Crystal	Space group	Case	Functional	Volume [Å³/atom]	measured
Co7 Ge6 Hf4	Im3̄m, No. 229	-1.5% (001) biaxial strain	GGA-PBE	13.9	-
KO4Cl	F-43m	at 1.5 GPa	SevenNet-0+D3(BJ) (machine-learned potential)	16.4	KO4Cl (F-43m) at ambient pressure: volume = 17.37 Å³/atom (diffraction)